crystal; symmetry; system; functional; remark; result; observed
LiSiNO; Pmmn; -; r2SCAN; without LO-TO splitting; highest-frequency Γ mode without LO–TO splitting 861 cm^-1; -
SnTlBr3; R-3, #148; using the TlSnCl3 cell parameters; optB86b-vdW; -; calculated VBM–CBM gap 2.30 eV; -
Cu3KO2; P-3m1, #164; -; r2SCAN; -; lowest zone-center optical phonon frequency (negative if imaginary) 49.46 cm^-1; -
ordered Cd0.75Zn0.25Te0.75S0.25; Pmm2, #25; +2% [001] uniaxial strain; Stillinger-Weber (force field); -; lowest zone-center optical phonon frequency (negative if imaginary) 56.41 cm^-1; -
Ba2CaO3; C2/c; -; r2SCAN; -; cell volume per atom 20.3 Å^3/atom; -
WSnBaO6; P312, #149; -; LDA; -; harmonic average of the effective mass of holes over crystal directions 1.935 mₑ; -
Rb4Pt2S2TeSe; Cm; -; PBEsol; doubtful; effective mass of electrons 0.59 mₑ; -
Sr2RbO6At; R-3, #148; -; HISS+SOC; -; "calculated lowest direct band-gap energy E_dir 4.497 eV; harmonic average of the effective mass of holes over crystal directions 2.574 mₑ"; -
PdPt4La; F-43m, #216; -; TM; -; cell volume per atom 17.9 Å^3/atom; -
PbWO4; Cmcm; -; PET-MAD-S 1.6 (machine-learned potential); -; cell volume per atom 13.9 Å^3/atom; PbWO4 (I41/a): volume = 15.28 Å³/atom (diffraction)
Ti2CrSiC4; P3m1, #156; -; r2SCAN+rVV10; -; largest atomic spin magnetic moment 1.740 μB; -
ErBaB2O6; R-3, #148; -; r2SCAN; -; E_f -2.94 eV atom⁻¹; -
Hg7SeTe6; R3m, #160; -; PBEsol; -; cell volume per atom 33.7 Å^3/atom; -
Mo2Ti2N3; I4/mmm, #139; -; PET-OMat-S (machine-learned potential); -; "Voigt–Reuss–Hill shear modulus 158.1 GPa; Young's modulus (Voigt–Reuss–Hill average) 397.1 GPa; elastic stiffness constant C11 554.4 GPa; elastic stiffness constant C12 105.0 GPa; elastic stiffness constant C13 137.3 GPa; elastic stiffness constant C33 571.1 GPa"; -
SbSO; I4/mmm, #139; -; AM05; -; near-Fermi-level density of states (DOS, window half-width ≈ 0.2 eV) 0.107 states/eV per atom; -
TiCd2Sn; P4/mmm; -; PBEsol; -; "elastic stiffness constant C13 63.67 GPa; elastic stiffness constant C33 125.5 GPa; elastic stiffness constant C44 44.54 GPa; ħω_p (directional average) 4.340 eV; in-plane Drude plasma frequency 4.491 eV; Drude plasma energy ħω_p along the c axis 4.021 eV"; -
anatase-type zirconium oxide; -; +1.2% equibiaxial strain in (110); r2SCAN; without LO-TO splitting; highest-frequency Γ mode without LO–TO splitting 623 cm^-1; unstrained ZrO2 (monoclinic, P21/c): highest zone-centre phonon = 757 cm⁻¹ (highest Raman-active mode, Raman spectroscopy)
Ag3Zn2Sr; P6/mmm, #191; -; MACE-MPA-0 (machine-learned potential); without LO-TO splitting; highest-frequency Γ mode without LO–TO splitting 161 cm^-1; -
cubic silicon nitride; -; +1.6% [001] uniaxial strain; PBEsol; without LO-TO splitting; highest-frequency Γ mode without LO–TO splitting 945 cm^-1; unstrained Si3N4 (P63/m): highest zone-centre phonon = 1047 cm⁻¹ (Raman)
PtCoMoTa; Pmmm, #47; -; PET-OMat-S (machine-learned potential); -; cell volume per atom 14.8 Å^3/atom; -
AuCu2SbSe4; I-42m, #121; -; PBEsol; -; bulk modulus 68 GPa; -
CoFeSc3Mg; I4/mmm, #139; -; PET-OMat-S (machine-learned potential); -; bulk modulus 70 GPa; -
manganese aluminum boride MAB phase; Cmmm, #65; +1% [100] uniaxial strain; HSE06; -; net magnetization 0.20 Bohr magnetons per atom; -
ordered MgScMo0.5W0.5O4; C2/m, #12; +1.5% strain along the [010] axis, no transverse cell relaxation; r2SCAN; not the ground state; net magnetization 0.00 Bohr magnetons per atom; -